Simulation summary

Formula  Symmetry  System  Method  Remark  Result  measured
Cu2ZnGeS2Se2  Pmn21  -  r2SCAN  -  lattice constant a 7.676 Å; lattice constant b 6.644 Å; lattice constant c 6.307 Å  -
Ag4SiO4(001) surface  P4_2/n  4.6 Å thick  vdW-DF3-opt2  -  ionization potential 6.2 eV  -
Cs2LiAlH6  Fm-3m  -  r2SCAN  -  calculated band gap 2.7 eV  -
In4TeSe2S  P2/m  -  r²SCAN+D3(BJ)  -  electron effective mass 0.13 m_e  -
Sc2Se(100) surface  Pnma  10.8 Å thick  r²SCAN+D3(BJ)-ATM  -  density of states within about 0.2 eV of the Fermi level 0.940 states/eV per atom  -
beta-ZrSi(100) surface  -  9.3 Å thick  PBEsol  -  work function 4.0 eV  -
rutile VO2  -  -  LDA  -  density of states within about 0.2 eV of the Fermi level 0.641 states/eV per atom; spin polarisation near the Fermi level 56.42 %; largest spin moment on one atom 0.928 μB  -
Li2MgSi  F-43m  point defect Na_Li (next to 4 Li and 4 Si), sublattice concentration 1/32  HISS  -  calculated widest gap near the Fermi level 0.579 eV; calculated gap between filled and empty levels 0.579 eV  -
low cristobalite (SiO2)  -  point defect Nb_Si, x_Nb = 6.25%  r2SCAN  -  net spin moment of the cell 1 μB; largest spin moment on one atom 0.510 μB  -
Nb2WB6  R-3m  -  PBEsol  -  formation energy -0.6 eV/atom  -
BaLaTe2  R3m  point defect Eu_Ba, sublattice concentration 1/7  MACE-MPA-0 (machine-learned potential)  -  substitution energy 0.3 eV  -
Ti3Nb2C4  C2/m  (001) surface, 6.5 Å film  r2SCAN  -  mean distance to the nearest neighbour 2.087 Å; distance between the film's outermost nuclei 4.926 Å; shortest distance between two atoms 2.050 Å  -
Hf5WCu2  Fmmm  -  BEEF-vdW  -  density of states within about 0.4 eV of the Fermi level 0.984 states/eV per atom  -
Ba2Au4SiGeS4Se4  P2  -  PBEsol  -  median energy of the optical transitions 4.485 eV; energy of mixing from BaAu2GeS2Se2 and BaAu2SiS2Se2 in the P21212 structure 0.464 meV/atom; hole mass (harmonic mean over directions) 0.367 m_e  -
AgHg2AlS4  I-42m  (100) surface, 14.4 Å film  HSE06  -  ionization potential 7.0 eV  -
AuCu5AgIn2  Cm  -  PBEsol  -  volume 15 Å³/atom  -
Ti2PtAl3  Cmmm  -  EAM (force field)  doubtful: it relaxed to a cell whose proportions differ from the given one's by over 8%  shear modulus (Hill average) 29.89 GPa; Young's modulus (Hill average) 82.12 GPa; Poisson's ratio (Hill average) 0.374; longitudinal speed of sound in a polycrystal 4.873 km/s; transverse speed of sound in a polycrystal 2.188 km/s; elastic Debye temperature 288.7 K  -
Ti2ZnN  P63/mmc  Bi substituting for Ti, 6.25% Bi  PBEsol  -  density of states within about 0.4 eV of the Fermi level 0.502 states/eV per atom  -
TiAu2Zn2  Cmcm  neutral Ti-on-Au antisite (next to 2 Au, 2 Ti and 8 Zn), 30-atom cell  LDA  -  density of states within about 0.4 eV of the Fermi level 0.609 states/eV per atom  -
Mg2PtSn(110) surface  P4/mmm  6.6 Å thick  MACE-MPA-0 (machine-learned potential)  -  surface energy 0.8 J/m2  -
WMo  P4/nmm  neutral W vacancy (site 1 of 2), 32-atom cell, W-rich  r²SCAN+SOC  doubtful: it includes the strain energy of another functional's geometry  formation energy 3.4 eV  -
Sr2CaPt4Ga3  C222  Ni substituting for Pt (site 3 of 3), 1 in 12  PBEsol  -  density of states within about 0.4 eV of the Fermi level 0.486 states/eV per atom  -
YSc2ZrSb2  I4mm  (100) surface, 4.2 Å film  PBEsol  -  work function 3.4 eV  -
Ni2PtAuBi6  Pm  -  r2SCAN  -  calculated band gap 0.0 eV  -
MoW3Cr2Pd2N2  Fmmm  -  MACE-MPA-0 (machine-learned potential)  -  transverse speed of sound in a polycrystal 2.817 km/s; elastic Debye temperature 399.4 K  -
ZrPdSi(10-10) surface  P-62m  22.8 Å thick  r2SCAN  -  mean distance to the nearest neighbour 2.585 Å; distance between the film's outermost nuclei 21.87 Å; shortest distance between two atoms 2.471 Å  -
LaY5N6  C2/m  point defect Sc_La, sublattice concentration 1/4  r2SCAN  -  calculated widest gap near the Fermi level 0.603 eV; calculated gap between filled and empty levels 0.603 eV  -
CsSn2Br5  I4/mcm  -  PBEsol  -  volume 33 Å³/atom  volume = 34.36 Å³/atom (diffraction)
Sr2Bi2O5  Pnma  -  MACE-MPA-0 (machine-learned potential)  -  formation energy -2.1 eV/atom  -
Sc4GeS3  -  (100) film, about 8 Å thick, with Y for the outermost Sc  r2SCAN  doubtful  density of states within about 0.2 eV of the Fermi level 0.279 states/eV per atom  -
PtZn3(100) surface  I4/mmm  7.5 Å thick  HSE06  doubtful: it includes the strain energy of another functional's geometry  surface energy 1.4 J/m2  -
LaFeF6  Fm-3m  (001) surface, 4.3 Å film  EV93  -  electron affinity 4.9 eV  -